DFT results

Ir7Ag (P4/mmm, tetragonal)
functional: optPBE-vdW
volume per atom: 15.1 Å³ per atom

GaAsTe2 (R-3m, rhombohedral)
functional: MS0
volume per atom: 25.3 Å³ per atom

In4NPAs2 (R3m)
functional: SevenNet-0 (machine-learned potential)
volume per atom: 25.1 Å³ per atom

Pb2Sn2TeS2Se (Cm)
functional: PET-OMAD-S (machine-learned potential)
volume per atom: 27.2 Å³ per atom

Ga2CuIr2MnTi2 (P-4m2, tetragonal)
functional: r2SCAN meta-GGA
volume per atom: 13.6 Å³ per atom

NiAs-type PtBi (P63/mmc)
functional: DFT (PBEsol)
volume per atom: 22.6 Å³ per atom
measured: volume = 22.13 Å³/atom (diffraction)

Al6PdCuSr2 (Amm2, orthorhombic)
functional: r2SCAN meta-GGA
volume per atom: 20.6 Å³ per atom

GaInRbCsO4 (I-4, tetragonal), pressurized to 3 GPa
functional: PET-MAD-S 1.6 (machine-learned potential)
volume per atom: 17.8 Å³ per atom

CuMgP (P4/nmm, tetragonal)
functional: r2SCAN meta-GGA
volume per atom: 14.9 Å³ per atom

Al3Pd2Y (P6/mmm, hexagonal), biaxially strained by +1.5% in the (10-10) plane
functional: PET-OMat-S (machine-learned potential)
volume per atom: 18.1 Å³ per atom

In2P3N5 (I-4m2, tetragonal), pressurized to 2 GPa
functional: HSE06 hybrid DFT
volume per atom: 12.3 Å³ per atom

In2Cu2Ni3Co (Fmmm, orthorhombic)
functional: DFT (PBEsol)
volume per atom: 12.8 Å³ per atom

Al3N2P (P3m1, trigonal)
functional: BEEF-vdW
volume per atom: 13.5 Å³ per atom

GaPt (Pm-3m, cubic)
functional: vdW-DF3-opt2
volume per atom: 15.0 Å³ per atom

AlIrRuHf (F-43m, cubic)
functional: vdW-DF2
volume per atom: 16.5 Å³ per atom

SnIn4GeS2 (I-4, tetragonal)
functional: HISS
volume per atom: 28.8 Å³ per atom

Al2NiTa (P4/mmm, tetragonal)
functional: HSE06 hybrid DFT
volume per atom: 14.1 Å³ per atom

Pt2Ru4NbTa (I4/mmm, tetragonal)
functional: DFT (PBEsol)
volume per atom: 14.5 Å³ per atom

CoIr3Ge4 (Pm)
functional: HSE06 hybrid DFT
remark: doubtful: it relaxed to a cell whose proportions differ from the given one's by over 8%
volume per atom: 14.6 Å³ per atom

Pd3Ag (C2/m)
functional: EAM (force field)
volume per atom: 15.2 Å³ per atom

Si5C3Ge2 (I-4m2, tetragonal), biaxially strained by -0.8% in the (001) plane
functional: DFT (PBEsol)
volume per atom: 13.7 Å³ per atom

SnSi5 (I-4m2, tetragonal), +1.2% uniaxial deformation along [110]
functional: DFT (PBEsol)
volume per atom: 22.3 Å³ per atom

VNO (P21/c, monoclinic)
functional: BLYP+U
volume per atom: 9.7 Å³ per atom

PbCO2Cl (C2/m, monoclinic), biaxially strained by +1% in the (010) plane
functional: DFT (PBEsol)
volume per atom: 16.3 Å³ per atom

Pd2Lu2Si (Immm, orthorhombic)
functional: r2SCAN meta-GGA
volume per atom: 19.1 Å³ per atom

PdCd (Pnma)
functional: r2SCAN meta-GGA
volume per atom: 17.0 Å³ per atom
measured: PdCd (P4/mmm): volume = 16.64 Å³/atom (diffraction)

CuScSSe (C2/m, monoclinic)
functional: HISS
volume per atom: 19.9 Å³ per atom

TaKAs2 (I-42d, tetragonal)
functional: PET-MAD-S 1.6 (machine-learned potential)
volume per atom: 33.9 Å³ per atom

MgCd4S2Se3 (R3m)
functional: r2SCAN meta-GGA
volume per atom: 26.9 Å³ per atom

Al4CdAs4S (R3m, rhombohedral), biaxially strained by -0.5% in the (10-10) plane
functional: DFT (PBEsol)
volume per atom: 23.0 Å³ per atom

luzonite-type Ga3InN4
functional: PET-MAD-S 1.6+D3(BJ) (machine-learned potential)
volume per atom: 12.2 Å³ per atom

GaNiLa (P-6m2, hexagonal)
functional: DFT (PBEsol)
volume per atom: 20.5 Å³ per atom
measured: GaNiLa (P21/c): volume = 20.64 Å³/atom (diffraction)